DFT results

DFT-PBEsol predicts that B20 CoSi in P213 (+1.5% uniaxial strain along [111]) (remark: without LO-TO splitting) has a top zone-centre optical mode of 436 cm-1. As measured, unstrained CoSi (B20 cubic, P213) has a highest zone-centre phonon of 423.4 cm⁻¹ (single crystal, 40 K, inelastic neutron scattering).